{"formula": "Bi15Sc16TaS48", "sg": "R3", "xc": "r²SCAN", "density [g/cm³]": 4.87, "energy above competing phases [meV/atom]": 62, "cohesive energy [eV/atom]": 4.38}
{"formula": "Li2ReBr6", "sg": "P-31m", "xc": "r2SCAN+rVV10", "formation energy [eV per atom]": -1.02}
{"formula": "Ca3Mo2O7", "sg": "Cc", "xc": "r2SCAN+U", "shear modulus [GPa]": 68, "Young's modulus [GPa]": 177}
{"formula": "Eu3Bi2S4F4", "sg": "I4/mmm", "xc": "r2SCAN+rVV10", "surface energy of the lowest termination of the easiest face [J/m²]": 0.33, "work function of the lowest termination of the easiest face [eV]": 3.15}
{"formula": "Ra3Lu4O9", "sg": "R-3", "xc": "DD-r2SCANH with spin-orbit coupling", "computed band gap [eV]": 5.61}
{"formula": "LiNbO3-type ZnTiO3", "sg": "R3c", "case": "face: (1 1 0)", "xc": "a search for surface states (r2SCAN)", "remark": "may differ on a face or cut of like energy", "computed part of the gap that surface states fill [eV]": 0.00, "computed reach of filled surface states into the gap [eV]": 0.00, "computed reach of empty surface states into the gap [eV]": 0.00}
{"formula": "Ba5Ga6O14", "sg": "Cmc21", "xc": "a fit to the RPA's screening (on r2SCAN's bands)", "inverse range of the screening [Å⁻¹]": 1.34}
{"formula": "Zn2P2S6", "sg": "R-3", "experimental value": "Zn2P2S6 (C2/m): band gap = 3.4 eV", "xc": "G0W0 from r2SCAN", "computed band gap by G0W0 [eV]": 3.54}
{"formula": "UCu4Si2", "sg": "Pnnm", "xc": "r²SCAN", "mean surface energy of the equilibrium shape [J/m²]": 1.479, "flatness of the equilibrium shape": 1.06, "elongation of the equilibrium shape": 1.01, "sphericity of the equilibrium shape": 0.95, "formation energy of a 5 nm particle [eV per atom]": -0.071}
{"formula": "Ru5Rh", "sg": "Cm", "xc": "GGA-PBEsol", "formation energy [eV per atom]": 0.00}
{"formula": "zinc-blende CdS", "experimental value": "CdS (wurtzite, zincblende): hole mass = 0.8 m_e (300 K)", "xc": "HSE06 with spin-orbit coupling where it matters, averaged at 300 K", "mean hole mass in HSE06 [mₑ]": 0.97}
{"formula": "Ca3Y2Si3O12", "sg": "Ia-3d", "xc": "HSE", "computed band gap [eV]": 5.67}
{"formula": "Sc4AsSe3", "sg": "Pmmm", "case": "(102) surface", "xc": "r2SCAN+rVV10", "surface energy [J/m²]": 0.73}
{"formula": "Ru5Ir7", "sg": "Cm", "case": "(31-3) surface", "xc": "the study of adsorption in BEEF-vdW (on RPBE's structures)", "spread of the adsorption energy of H over BEEF-vdW's ensemble [eV]": 0.09, "spread of the adsorption energy of S over BEEF-vdW's ensemble [eV]": 0.23, "spread of the adsorption energy of H less that of S over BEEF-vdW's ensemble [eV]": 0.17}
{"formula": "La4Ga2O9 cuspidine", "xc": "HSE", "computed band gap [eV]": 5.37}
{"formula": "Ti3C2Bi", "sg": "P63/mmc", "xc": "r²SCAN", "density [g/cm³]": 7.48, "energy above competing phases [meV/atom]": 53, "cohesive energy [eV/atom]": 6.00, "states at Fermi level [per eV per atom]": 0.49}
{"formula": "chalcopyrite AgGaS2", "case": "neutral Ag vacancy defect, silver chemical potential at its upper limit", "xc": "r²SCAN", "formation energy [eV]": 1.03}
{"formula": "Zn2SnSe4", "sg": "I-42m", "xc": "r²SCAN", "shear modulus [GPa]": 22, "Young's modulus [GPa]": 55}
{"formula": "Rb2NaPoO3(OH)3", "sg": "R3", "case": "treated as non-magnetic", "xc": "r²SCAN", "volume [Å³ per atom]": 14.1}
{"formula": "CaMoO3", "sg": "Pnma", "case": "double counting: following, kelvin: 600", "xc": "r2SCAN+DMFT at 600 K", "magnetic ions' share of the states at the poorer edge of the gap by DMFT, taken as 0 if there is no gap or a wide band sets it [%]": 0.00}
{"formula": "Na2Ga2S3", "sg": "C2/m", "xc": "r2SCAN+rVV10", "volume [Å³ per atom]": 20.9}
{"formula": "Cu8MgMn7O16", "sg": "P-1", "xc": "r2SCAN+U", "formation energy [eV per atom]": -1.55}
{"formula": "SrAl2S4", "sg": "Cccm", "xc": "HSE", "computed least direct gap [eV]": 5.02, "computed band gap with spin-orbit coupling [eV]": 5.00}
{"formula": "BaSn2", "sg": "P-3m1", "experimental value": "volume = 34.65 Å³/atom (293 K, diffraction)", "xc": "r2SCAN+rVV10", "volume [Å³ per atom]": 35.2}
{"formula": "BiI3-type VBr3", "xc": "r2SCAN+rVV10", "volume [Å³ per atom]": 27.3}
{"formula": "In2SiS4", "sg": "C2/m", "xc": "HSE06 with spin-orbit coupling where it matters, averaged at 300 K, over all directions", "mean hole mass in HSE06 [mₑ]": 0.31}
{"formula": "CNSOF5", "sg": "Pnma", "xc": "DD-r2SCANH", "computed band gap [eV]": 8.96}
{"formula": "full-Heusler Co2TiGe", "xc": "r²SCAN", "mean energy of a set of vacancies [eV]": 1.13}
{"formula": "ilmenite-type MgSnO3", "sg": "R-3", "xc": "r²SCAN", "density [g/cm³]": 5.62, "energy above competing phases [meV/atom]": 9, "cohesive energy [eV/atom]": 5.01}
{"formula": "Fe7Ga3(11-20) surface", "sg": "R-3m", "case": "slab: large", "xc": "r²SCAN", "adsorption energy of COOH by r2SCAN [eV]": -1.58, "adsorption energy of HCOO by r2SCAN [eV]": -2.04, "adsorption energy of COOH less that of HCOO by r2SCAN [eV]": 0.466}
{"formula": "perovskite CaSnO3", "experimental value": "shear modulus = 88 GPa (powder, ultrasonic interferometry)", "xc": "r2SCAN+rVV10", "shear modulus [GPa]": 90, "Young's modulus [GPa]": 229}
{"formula": "Li5Cu2Ni3O10", "sg": "P-1", "case": "neutral O vacancy", "xc": "r²SCAN", "change of the net moment by a vacancy [μB]": 2}